ordered K0.5Na0.5AlTe2 (space group I422, No. 97)
functional: r2SCAN, of the electrons alone, at long wavelengths
optical refractive index: 2.436
optical birefringence: 0.282

HfBr (space group R-3m, No. 166)
functional: rev-vdW-DF2
mass per unit volume: 8.90 g/cm³
signed distance to the hull of all other phases (positive above): -101 meV atom⁻¹
density of states at the Fermi level: 0.14 per eV per atom

defect chalcopyrite cadmium gallium telluride
functional: HSE06 with spin-orbit coupling
single-axis share of the spin texture at the conduction band minimum in HSE06: 50 %
overall single-axis fraction of the CBM spin texture (HSE06): 50 %
valence-band-edge valley splitting calculated with HSE06: 0.000 meV
Eg^dir − Eg (HSE06+SOC): 0.00 eV

Tm3ScNi8Sn4 (space group Pmm2, No. 25)
functional: r²SCAN
fully quasi-harmonic mean linear thermal expansivity at T = 300 K computed with r2SCAN: 12.8 ppm/°C
degree of cancellation of the positive thermal expansivity contribution by negative-γ phonon modes at T = 300 K (r2SCAN meta-GGA): 0.0 %

Bi(NH2)S (space group Immm, No. 71)
functional: optB86b-vdW
total magnetic moment per atom: 0.00 μB/atom

BiZn2O2(PO4) (space group Pnma, No. 62)
functional: r²SCAN
mass per unit volume: 6.31 g/cm³
signed distance to the hull of all other phases (positive above): 11 meV atom⁻¹
cohesive energy per atom: 4.46 eV per atom

LiTbMo2O8 (space group C2)
functional: r²SCAN
E_form: -2.62 eV per atom

Li2UMo2O10 (space group P-1, No. 2)
functional: r²SCAN
volume per atom: 15.2 A^3/atom
observed: volume = 15.17 Å³/atom (diffraction)